1. indium(III) nitride (space group F-43m, cubic), palladium-for-indium substitution, substituted fraction x = 1/16: hybrid DFT (HSE06) calculated largest spacing between adjacent energy levels near the Fermi level 0.392 eV, calculated E_LUMO − E_HOMO 0.392 eV, M_tot per cell 3 μ_B, highest spin magnetic moment among all atomic sites 1.285 μ_B [measured: undoped InN (zincblende, F-43m): band gap = 0.61 eV (direct)]
2. Cd2SeTe (space group Pmc21, orthorhombic), sulfur-for-selenium substitution, substituted fraction x = 1/8: hybrid DFT (HSE06) calculated largest spacing between adjacent energy levels near the Fermi level 1.406 eV, calculated E_LUMO − E_HOMO 1.406 eV
3. Ca4O3F2 (space group C2/m, monoclinic), chlorine-for-oxygen substitution (6-fold site), substituted fraction x = 1/9: DD-r2SCANH calculated largest spacing between adjacent energy levels near the Fermi level 4.538 eV, calculated E_LUMO − E_HOMO 2.012 eV, M_tot per cell 1 μ_B, highest spin magnetic moment among all atomic sites 0.039 μ_B
4. Hg4BiS2Cl5 (space group P21), Pb substituting for Hg (site 2 of 4), 1 in 8: PBE0-1/3 calculated largest spacing between adjacent energy levels near the Fermi level 4.190 eV, calculated E_LUMO − E_HOMO 4.190 eV [measured: undoped Hg4BiS2Cl5 (P21): band gap = 2.52 eV (powder, diffuse reflectance)]
5. BaO6Cl2 (space group Fdd2, orthorhombic), sulfur-for-oxygen substitution (site 2 of 3), substituted fraction x = 1/24: mTASK calculated largest spacing between adjacent energy levels near the Fermi level 4.754 eV, calculated E_LUMO − E_HOMO 4.754 eV
6. calcium molybdenum oxide (space group I41/amd, tetragonal), niobium-for-molybdenum substitution, substituted fraction x = 1/6: r2SCAN+rVV10 calculated largest spacing between adjacent energy levels near the Fermi level 3.932 eV, calculated E_LUMO − E_HOMO 0.111 eV [measured: undoped CaMoO4 (tetragonal scheelite, I41/a): band gap = 4.5 eV (single crystal, optical absorption)]
7. ScCuSe2 (space group P2/m): r2SCANh+SOC calculated largest spacing between adjacent energy levels near the Fermi level 0.941 eV, calculated E_LUMO − E_HOMO 0.941 eV
8. LiH2SeI (space group Pmma, orthorhombic), antimony-for-selenium substitution, substituted fraction x = 1/8: DD-r2SCANH (remark: doubtful) calculated largest spacing between adjacent energy levels near the Fermi level 3.017 eV
9. Mg3Zn5S5Se3 (space group Pm, monoclinic), chlorine-for-selenium substitution (site 3 of 3), substituted fraction x = 1/6: hybrid DFT (HSE06) calculated largest spacing between adjacent energy levels near the Fermi level 2.770 eV, calculated E_LUMO − E_HOMO 0.000 eV
10. 2H delafossite silver aluminum oxide, indium-for-silver substitution, 12.5% In doping: HSE12s calculated largest spacing between adjacent energy levels near the Fermi level 0.694 eV, calculated E_LUMO − E_HOMO 0.396 eV [measured: undoped AgAlO2 (Pna21): band gap = 2.95 eV (powder)]
11. tiemannite (mercuric selenide), cobalt-for-mercury substitution, 6.25% Co doping: HISS calculated largest spacing between adjacent energy levels near the Fermi level 0.309 eV, calculated E_LUMO − E_HOMO 0.309 eV, M_tot per cell 3 μ_B, highest spin magnetic moment among all atomic sites 2.666 μ_B [measured: undoped HgSe (F-43m): band gap = 0.0 eV (zero-gap material)]
12. InGa4AlN6 (space group R3, rhombohedral), neutral aluminum-on-gallium antisite (site 2 of 2), cell size N_atoms = 24: WC calculated largest spacing between adjacent energy levels near the Fermi level 1.858 eV, calculated E_LUMO − E_HOMO 1.858 eV
13. BaMg2FeH8 (space group P-3m1): AM05+U calculated largest spacing between adjacent energy levels near the Fermi level 2.519 eV, calculated E_LUMO − E_HOMO 2.519 eV
14. stannite Cu2CdSiTe4 (space group I-42m, tetragonal): hybrid DFT (HSE06) calculated largest spacing between adjacent energy levels near the Fermi level 1.277 eV, calculated E_LUMO − E_HOMO 1.277 eV
15. cobalt phosphoselenide (space group P213, cubic), neutral cobalt-on-selenium antisite, cell size N_atoms = 48: r2SCAN+rVV10 calculated largest spacing between adjacent energy levels near the Fermi level 0.449 eV, calculated E_LUMO − E_HOMO 0.000 eV
16. ScInS2 (space group P63/mmc, hexagonal), antimony-for-sulfur substitution, substituted fraction x = 1/16: DFT (r2SCAN) (remark: doubtful: the cells may differ in a second way, such as a distortion that only some of them made, so their differences needn't come from the stated change) calculated largest spacing between adjacent energy levels near the Fermi level 0.597 eV, calculated E_LUMO − E_HOMO 0.000 eV